DFT results

| Compound | Symmetry | Case | Method | Remark | Result | expt. |
|---|---|---|---|---|---|---|
| rhombohedral Li4TaCo3O8 | R-3m, #166 | -4.5% uniaxial strain along [0001] | r²SCANh | - | maximum local spin moment 2.842 μB | - |
| cubic Nb3Ni20B6 | Fm-3m, #225 | - | DFT-PBE | - | maximum local spin moment 0.000 μB | - |
| orthorhombic Na3Li2CrO4 | Pmn21, #31 | - | PBE+U | - | maximum local spin moment 2.870 μB | - |
| orthorhombic Fe6CuZn5B3 | Cmcm, #63 | - | DFT-PBE | - | maximum local spin moment 1.990 μB | - |
| orthorhombic KNaNiF4 | Fmm2, #42 | - | PW91 | - | maximum local spin moment 1.583 μB | - |
| LiHgNiF6 | P-31c | - | PBE+U | - | maximum local spin moment 2.310 μB | - |
| β-manganese dioxide | P42/mnm, #136 | - | DFT-PBE | not the ground state | maximum local spin moment 2.423 μB; E − E(Fd-3m) -18.65 meV atom⁻¹ | ordered moment 2.34 μB (rutile, for Mn, neutron scattering) |
| Rb2NiAs2 | Cmcm | - | DFT-PBE | - | maximum local spin moment 0.000 μB | - |
| cubic SrCo3O4 | Pm-3m, #221 | - | r²SCAN+rVV10 | - | maximum local spin moment 2.627 μB | - |
| orthorhombic CoPbGe2O7 | Cmcm, #63 | - | PBE+U | - | maximum local spin moment 3.110 μB | - |
| orthorhombic calcium manganate (CaMnO3) | Pnma, #62 | spins alternating (010) planes | DFT-PBE | - | maximum local spin moment 2.624 μB; energy relative to the FM-initialized state -33.83 meV per Mn atom | CaMnO3 (perovskite, Pnma): ordered moment 2.7 μB (for Mn, 97% of Mn as Mn4+) |
| rhombohedral Eu2MgB2O6 | R-3m, #166 | - | PBE+U | - | maximum local spin moment 6.740 μB | - |
| tetragonal MgVPCl | P4/mmm, #123 | -2.25% biaxial strain in the (001) plane | DFT-PBEsol | - | maximum local spin moment 2.468 μB | - |
| Cs4BiVCl12 | P-3m1 | - | DFT-PBE | - | maximum local spin moment 0.429 μB | - |
| tetragonal Bi2FeAlO6 | P4/mmm, #123 | at 1.5 GPa | optB88-vdW | doubtful | maximum local spin moment 1.373 μB | - |
| monoclinic Cu2CoMn3O8 | P2/c, #13 | - | DFT-r2SCAN | - | maximum local spin moment 3.760 μB | - |
| MnFePtNi | Cmmm | - | DFT-PBEsol | - | maximum local spin moment 2.981 μB | - |
| Li2Mn2Al2O7 | P-31c | - | DFT-r2SCAN | - | maximum local spin moment 3.660 μB | - |
| monoclinic MnCr2Se4 | C2/m, #12 | - | DFT-PBEsol | - | maximum local spin moment 3.841 μB | - |
| Ti3Cr9Si4 | Pm | - | DFT-PBE | - | maximum local spin moment 0.000 μB | - |
| CsZnCrF6 | Imma | - | PBE+U | - | maximum local spin moment 2.910 μB | - |
| orthorhombic KNaCrF5 | Cmcm, #63 | - | DFT-r2SCAN | - | maximum local spin moment 2.840 μB | - |
| ZrVSe4 | Pc | -1.2% biaxial strain in the (001) plane | DFT-HSE06 | - | maximum local spin moment 1.604 μB | - |
| triclinic RbCoAs3O9 | P1, #1 | - | PBE+U | - | maximum local spin moment 2.750 μB | - |